First-principles data

orthorhombic zirconium titanate (ZrTiO₄) in Pmmm
functional: rigid-ion Morse (force field)
atomic volume: 11.8 Å³/atom

rhombohedral cesium hexafluoroaurate (CsAuF₆) in R3̄
functional: PBEsol
atomic volume: 18.1 Å³/atom

cubic Ag1 Cu4 Pd1 in F4̄3m
functional: SevenNet-l3i5 (machine-learned potential)
atomic volume: 13.5 Å³/atom

hexagonal Gd1 O3 Ti1 in P6₃/mmc
functional: r2SCAN
atomic volume: 13.1 Å³/atom

tetragonal In3 Sr1 Zn1 in I4mm
functional: r2SCAN
atomic volume: 25.9 Å³/atom

half-Heusler MnPtSn in F4̄3m
functional: MACE-MPA-0 (machine-learned potential)
atomic volume: 20.5 Å³/atom
experiment: volume 20.47 Å³/atom (diffraction)

trigonal As3 Ga8 P4 Sb1 in P3m1
functional: PET-OMAD-S (machine-learned potential)
atomic volume: 22.0 Å³/atom

tetragonal Al2 As1 B1 P2 in I4̄m2
functional: WC
atomic volume: 18.0 Å³/atom

K2TeBrCl5 in I4mm
functional: HSE06
atomic volume: 31.4 Å³/atom

MgPt5Al2 in I4/mmm
functional: PET-OMat-S (machine-learned potential)
atomic volume: 15.1 Å³/atom

rhombohedral Cu1 O3 Y1 in R3̄c, (0001) plane strained biaxially by +0.8%
functional: PBEsol
atomic volume: 10.6 Å³/atom

MnCo4Pd in P3m1
functional: PET-OMat-S (machine-learned potential)
atomic volume: 11.7 Å³/atom

monoclinic bismuth selenoiodide (BiSeI) in P2₁/m
functional: rev-vdW-DF2
atomic volume: 35.6 Å³/atom
experiment: BiSeI (Pnma): volume 32.34 Å³/atom (293 K, diffraction)

β-gallium(III) nitride
functional: CAM-B3LYP
atomic volume: 11.4 Å³/atom
experiment: GaN (P63mc): volume 11.52 Å³/atom (diffraction)

tetragonal B2 La2 N2 Pd1 Rh1 in P4̄m2
functional: PET-OMat-S (machine-learned potential)
atomic volume: 14.3 Å³/atom

monoclinic Co2 Sn3 Y3 in C2/m, (001) plane strained biaxially by -1.5%
functional: MACE-MPA-0 (machine-learned potential)
atomic volume: 22.0 Å³/atom

hexagonal B1 Ru6 Si2 in P6̄2m
functional: r2SCAN
atomic volume: 12.3 Å³/atom

Fe2Ni7 in P-62m, +2.4% biaxial strain in the (10-10) plane
functional: r2SCAN
atomic volume: 11.2 Å³/atom

rhombohedral Ag6 O6 Se1 in R3̄
functional: r2SCAN
atomic volume: 13.7 Å³/atom

monoclinic Co1 Sc1 Si2 Ta1 in C2/m
functional: r2SCAN
atomic volume: 14.7 Å³/atom

S in Pnnm, +1.5% biaxial strain in the (001) plane
functional: r²SCAN+D3(BJ)
atomic volume: 26.2 Å³/atom
experiment: unstrained S (Pnnm): volume 26.05 Å³/atom (diffraction)

tetragonal Mn1 Mo1 Nb2 Ta8 in I4/mmm
functional: r2SCAN
atomic volume: 17.2 Å³/atom

orthorhombic Co2 Pd1 Si3 Ti3 in Amm2
functional: BLYP
atomic volume: 14.2 Å³/atom

rhombohedral Al7 As4 Sb3 in R3, +0.8% uniaxial strain parallel to [0001]
functional: HSE06
atomic volume: 25.6 Å³/atom